Simulation summary

Calculations on AuPd3Fe2 [#123] with DFT-LDA yield a density of states within about 0.2 eV of the Fermi level of 0.673 states/eV per atom, a spin polarisation near the Fermi level of -50.84 % and a largest spin moment on one atom of 2.773 μB.
In experiments on unstrained WSe2 (P63/mmc), the volume is 20.15 Å³/atom (diffraction). Calculations on 3R-WSe2 ((0001)-plane biaxial strain: -0.5%) with optB88-vdW yield a volume of 21.4 Å³/atom.
Calculations on RhLiNa2H6 [#225] with r2SCAN+D3(BJ)-ATM yield a mean electronic relative permittivity of 3.874, a long-wavelength refractive index (mean over directions) of 1.968 and a birefringence (extraordinary less ordinary index) of 0.000.
With r²SCAN, we obtain for Ni2Cu2Ti [#139] (fixed TiCu2Al2 cell) a mean distance to the nearest neighbour of 2.569 Å and a mean distance from the Ni site to its 14 nearest neighbours of 2.717 Å.